Calculated properties

- UAs [P63/mmc], NiAs-type before relaxation: GGA-PBEsol mass per unit volume 11.08 g cm⁻³, average distance from each atom to its closest neighbor 2.871 Å, lattice parameter along the a axis 4.209 Å, lattice parameter c 6.114 Å, shortest interatomic distance involving U 2.871 Å [measured: UAs (face-centred cubic, Fm-3m): density = 10.77 g/cm³]
- Ti2Pt3 [Immm]: PBEsol+DMFT largest local d moment surviving at long times in the paramagnet 0.193 μ_B, max. d-shell μ_inst 1.591 μ_B, quasiparticle mass renormalisation 1.167
- YRh2B2C [I4/mmm]: HSE12 (remark: without LO-TO splitting) highest-frequency Γ mode without LO–TO splitting 1291 1/cm
- Co6Al2BC [R-3m]: r²SCAN mass per unit volume 6.849 g cm⁻³, average distance from each atom to its closest neighbor 2.010 Å, lattice parameter along the a axis 5.282 Å, lattice parameter c 25.91 Å, ⟨d⟩ from the Co site to its 2 NNs 1.868 Å
- La4CuO7 [C2/m], at 10 GPa: r²SCAN near-Fermi-level density of states (DOS, window half-width ≈ 0.4 eV) 0.059 states/eV per atom
- 6H-Ba4Ta2O9 [P63/m], +2.4% [1-100] uniaxial strain: GGA-PBEsol (remark: without LO-TO splitting) highest-frequency Γ mode without LO–TO splitting 783 1/cm
- MgCdHg4S6 [Cm], +1.6% [100] uniaxial strain: r²SCAN average electron effective mass 0.10 m_0
- Zn2Pb2GeO8 [C2/m], in the Zn2Sn2GeO8 lattice: r²SCAN average distance from each atom to its closest neighbor 1.940 Å, ⟨d⟩ from the Pb site to its 6 NNs 2.156 Å
- N-Nb2O5, (001)-plane biaxial strain: +1%: HISS calculated E_g 3.8 eV [measured: unstrained Nb2O5 (U3O8 type): band gap = 3.3 eV]
- La3Rh4Sn4 [Immm]: BEEF-vdW near-Fermi-level density of states (DOS, window half-width ≈ 0.4 eV) 0.704 states/eV per atom
- VFe6Ir [P4/mmm]: WC (remark: doubtful: it includes the strain energy of another functional's geometry) E_f -0.1 eV per atom
- LiBi2NbO6 [R3]: HSE calculated E_g 4.4 eV
- ordered PbS0.8Se0.2 [I4/m]: GGA-PBEsol E_f -0.5 eV per atom
- Ga2AlN2P [P3m1], P = 10 GPa: PBEsol+D3(BJ) near-Fermi-level density of states (DOS, window half-width ≈ 0.2 eV) 0.096 states/eV per atom
- RhIn2 [Fddd]: PET-MAD-S 1.6 (machine-learned potential) G_Hill 33.85 GPa, Hill-averaged Young's modulus 90.70 GPa, ν (Hill average) 0.340, polycrystalline longitudinal sound velocity 3.857 km/s, transverse sound velocity v_t of the polycrystalline aggregate 1.900 km/s, Θ_D (elastic) 235.4 K
- Co3Ni4 [R3]: GGA-PBEsol V/N 10 Å³/atom
- FeCo3Ni3 [Cm]: MACE-MPA-0 (machine-learned potential) lowest zone-center optical phonon frequency (negative if imaginary) 120.5 1/cm
- C14H12O8S4 [P-1], +0.5% [001] uniaxial strain: r2SCAN+D4 V/N 11 Å³/atom [measured: unstrained C14H12O8S4 (P-1): volume = 11.43 Å³/atom (100 K, diffraction)]
- FeIrAs [P-62m], in the FeCoAs lattice: rSCAN near-Fermi-level density of states (DOS, window half-width ≈ 0.2 eV) 0.358 states/eV per atom, spin polarisation of the electronic states near the Fermi level -60.66 %, largest local spin magnetic moment μ_spin 2.308 μ_B
- C6H5N3OSe [P21], P = 6 GPa: LDA average electron effective mass 3.36 m_0
- Mg2HgZn2S5 [I-4m2]: r2SCAN+D4 (remark: doubtful: it includes the strain energy of another functional's geometry) E_f -1.1 eV per atom
- Ni2CoGe [F-43m]: GGA-PBEsol V/N 11 Å³/atom
- ordered Ta0.5Nb0.5Co2 [P-6m2]: HSE12s (remark: doubtful: it includes the strain energy of another functional's geometry) relative energy vs. P63mc ordering 0.239 meV atom⁻¹
- Zr3TaMo8 [R3m]: SevenNet-0 (machine-learned potential) (remark: without LO-TO splitting) highest-frequency Γ mode without LO–TO splitting 245 1/cm